DFT results

When diamond cubic Si (space group Fd-3m) (at 4 GPa) is calculated with spline MEAM (force field), the average volume per atom is 19.1 Å^3/atom. As measured, Si (Fd-3m) at ambient pressure has a volume of 20.02 Å³/atom (300 K, diffraction).
We ran LDA on ZnTe (+1% equibiaxial strain in (001)) and found that its average volume per atom is 27.3 Å^3/atom. In experiments on unstrained ZnTe (F-43m), the volume is 28.22 Å³/atom (diffraction).
We ran PET-OMAD-S (machine-learned potential) on antifluorite Na2Se (space group Fm-3m) and found that its average volume per atom is 26.0 Å^3/atom. As measured, it has a volume of 26.31 Å³/atom (diffraction).
We ran r²SCAN+D4 on 9R Li and found that its average volume per atom is 20.9 Å^3/atom. As measured, Li (R-3m) has a volume of 21.06 Å³/atom (20 K, diffraction).